{"compound": "CdSnS3", "system": "atomically thin sheet, +1.5% biaxial strain in its plane", "method": "PBE+D3", "average DOS within approximately ±0.2 eV of the Fermi level [states/eV per atom]": 0.328, "energy difference ΔE with respect to the unstrained lattice [meV per atom]": 2.031, "avg. in-plane σ2D (tension > 0) [N/m]": 1.089}
{"compound": "TiW6", "space_group": "#69", "system": "+1.2% biaxial strain in the (001) plane", "method": "PET-OMAD-S (machine-learned potential)", "volume per atom [A^3/atom]": 15.9}
{"compound": "Ir2PtNiSi4", "space_group": "#6", "method": "PET-OMat-S (machine-learned potential)", "ΔHf [eV/atom]": -0.65}
{"compound": "ordered PtGe0.5Si0.5", "space_group": "#6", "method": "PBE", "average DOS within approximately ±0.4 eV of the Fermi level [states/eV per atom]": 0.212}
{"compound": "CuZnCr4O8", "space_group": "#119", "method": "LDA", "average DOS within approximately ±0.4 eV of the Fermi level [states/eV per atom]": 0.351, "largest on-site spin moment [μB]": 2.470}
{"compound": "Ba2RuSnO6", "space_group": "#225", "system": "at 6 GPa", "method": "PBEsol", "volume per atom [A^3/atom]": 12.9}
{"compound": "Ir3Pb2Se2", "space_group": "#166", "method": "PBE", "calculated bandgap energy [eV]": 0.00}
{"compound": "SiC", "space_group": "#166", "method": "LDA", "remark": "without LO-TO splitting", "top zone-centre optical mode [cm⁻¹]": 922, "measured": "SiC (3-layer polytype, F-43m): highest zone-centre phonon = 795 cm⁻¹ (Raman)"}
{"compound": "zhangpeishanite (BaFCl)", "method": "r²SCAN", "volume per atom [A^3/atom]": 23.3, "measured": "volume = 23.56 Å³/atom (diffraction)"}
{"compound": "Hf4SSe6Te", "space_group": "#6", "system": "+2.4% biaxial strain in the (001) plane", "method": "SCAN", "calculated minimum direct energy gap [eV]": 0.259}
{"compound": "Ti2MoPtSi4", "space_group": "Pm", "method": "PBEsol", "a [angstrom]": 4.793, "b [angstrom]": 3.630, "cell parameter along the c axis [angstrom]": 6.805, "density [g/cm3]": 7.082, "mean nearest-neighbour distance [angstrom]": 2.469, "angle β between the conventional lattice vectors a and c [deg]": 98.74}
{"compound": "TiSSe", "system": "atomically thin sheet", "method": "PBEsol", "average DOS within approximately ±0.2 eV of the Fermi level [states/eV per atom]": 0.209}
{"compound": "RuCoTiSi6", "space_group": "#44", "method": "SevenNet-l3i5 (machine-learned potential)", "K0 [GPa]": 142}
{"compound": "In3GaSe3S", "system": "atomically thin sheet, -2.4% biaxial strain in its plane", "method": "HSE06@PBE", "calculated bandgap energy [eV]": 2.64}
{"compound": "2H-Ag", "method": "PBEsol", "average DOS within approximately ±0.2 eV of the Fermi level [states/eV per atom]": 0.294, "average band velocity magnitude at EF [10⁵ m/s]": 13.07}
{"compound": "Mn3RhN", "space_group": "#221", "method": "PBE+rVV10L", "lowest zone-center optical phonon frequency (negative if imaginary) [cm⁻¹]": -121.5}